We ran r2SCAN+D3(BJ) on 4H-SnS₂ and found that its calculated VBM–CBM gap is 1.6 eV. In experiments on it, the band gap is 2.22 eV (4-layer polytype, optical absorption).
We ran DFT-PBEsol on the (100) surface of SnSi3 in C2/m (9.9 Å film, hydrogen-capped) and found that its calculated VBM–CBM gap is 0.9 eV.
We ran DFT-PBE on the (112̄0) NaLaOSe surface in R3m, No. 160 (12.0 Å film) and found that its calculated VBM–CBM gap is 1.8 eV.
We ran DFT (LDA) on BiSb₃SeTe₅ in Cm, No. 8 (remark: doubtful: the gap is so narrow that the bands may be crossed or inverted) and found that its calculated VBM–CBM gap is 0.0 eV.
We ran DFT-r2SCAN on the (101̄0) hexagonal NiSe surface in P6₃/mmc, No. 194 (9.5 Å film) and found that its calculated VBM–CBM gap is 0.0 eV.
When the (001) diamond cubic Si surface in Fd3̄m, No. 227 (9.5 Å film, hydrogen-capped) is calculated with DFT-HSE06, the calculated VBM–CBM gap is 2.0 eV. Experimentally, bulk Si (Fd-3m) has a band gap of 1.1 eV (bulk).
When the (110) zinc-blende GaAs surface (10.2 Å film) is calculated with HSE06@PBE, the calculated VBM–CBM gap is 1.4 eV. In the lab, bulk GaAs (ZnS type, F-43m) shows a band gap of 1.35 eV (298 K).
We ran HSE06@PBE on La₂OSeS in Pmn2₁, No. 31 and found that its calculated VBM–CBM gap is 3.0 eV.
When a 2D sheet of W₃Te₂Se₄ is calculated with DFT-PBE, the calculated VBM–CBM gap is 1.4 eV.
We ran DFT-PBE on Sc₉AlIn₂N₁₂ in C2/m, No. 12 and found that its calculated VBM–CBM gap is 0.6 eV.
When chloromagnesite (MgCl₂) is calculated with LDA (VWN), the calculated VBM–CBM gap is 5.2 eV. Experimentally, it has a band gap of 9.2 eV.
We ran optB88-vdW on the (110) Ti₃Mo₄ surface in C2/m, No. 12 (12.7 Å film) and found that its calculated VBM–CBM gap is 0.0 eV.
When Ga₂Al₂NAs₃ in Cm, No. 8 is calculated with PBE0@PBE, the calculated VBM–CBM gap is 1.7 eV.
When CoAuSi2 in Pmn21 is calculated with vdW-DF-cx, the calculated VBM–CBM gap is 0.0 eV.
When the (100) Mg₂SnO₄ surface in Pbam, No. 55 (7.8 Å film) is calculated with DFT-PBE, the calculated VBM–CBM gap is 1.8 eV.
When a 2D sheet of Sn₂S₃Se in Pmc2₁, No. 26 (2 layers) is calculated with PBEsol+D3(BJ), the calculated VBM–CBM gap is 0.8 eV.
When the (001) PdNi₂ surface in C2/c, No. 15 (4.2 Å film) is calculated with vdW-DF, the calculated VBM–CBM gap is 0.0 eV.
We ran HSE06@PBE on the (010) Ge₃Si surface in Imm2, No. 44 (6.5 Å film, hydrogen-capped) and found that its calculated VBM–CBM gap is 1.5 eV.
When a 2D sheet of Cd₂AsPSe₆ in R3, No. 146 (1 layer) is calculated with DFT (LDA), the calculated VBM–CBM gap is 0.9 eV.
We ran LAK on the (112̄0) InAlN₂ surface in R3m, No. 160 (9.9 Å film) and found that its calculated VBM–CBM gap is 1.4 eV. In the lab, Al0.5In0.5N (alloy, wurtzite, P63mc) shows an optical gap of 2.56 eV (film, sputtered on sapphire, degenerate n-type 10^20-10^21 cm-3, Burstein-Moss shifted).
When the (110) NaCl-type AgCl surface (15.4 Å film) is calculated with DFT-HSE06, the calculated VBM–CBM gap is 2.4 eV. When bulk AgCl (face-centred cubic, Fm-3m) is measured, the band gap is 3.3 eV.
We ran GW (G0W0@PBE) on Ga₃Al₂PAs₄ in Cm, No. 8 and found that its calculated VBM–CBM gap is 1.8 eV.
We ran DFT (LDA) on HfRhSi in P-62m and found that its calculated VBM–CBM gap is 0.0 eV.
When Na₃MnCPO₇ in P2₁/m, No. 11 is calculated with DFT-HSE06, the calculated VBM–CBM gap is 4.5 eV.
When the (112̄0) InGa₄P₃As₂ surface in R3m, No. 160 (7.9 Å film) is calculated with DFT-PBE, the calculated VBM–CBM gap is 1.2 eV.
When K₂AgInCl₆ in Fm3̄m, No. 225 is calculated with DFT (LDA), the calculated VBM–CBM gap is 0.6 eV.
When a 2D sheet of PbGe₃Se₄ is calculated with HSE06@PBE, the calculated VBM–CBM gap is 1.6 eV.
We ran DFT (LDA) on Ti₂Sn in P6₃/mmc, No. 194 and found that its calculated VBM–CBM gap is 0.0 eV.
We ran DFT-PBEsol on the (110) alpha-CuInSe₂ surface (4.1 Å film) and found that its calculated VBM–CBM gap is 1.3 eV. Measurements on bulk CuInSe2 (chalcopyrite, I-42d) find a band gap of 1.05 eV (direct).
When the (100) beta-Ga₂O₃ surface (5.9 Å film) is calculated with DFT-PBE, the calculated VBM–CBM gap is 2.4 eV. As measured, bulk Ga2O3 (β, C2/m) has an optical gap of 4.7 eV (single crystal, (100) face, UV transmission).
When the (100) SrAgSeF surface in P4/nmm, No. 129 (8.4 Å film) is calculated with HSE06@PBE, the calculated VBM–CBM gap is 1.7 eV.
When a 2D sheet of In₂SeS in P3̄m1, No. 164 (3 layers) is calculated with HSEsol, the calculated VBM–CBM gap is 1.7 eV.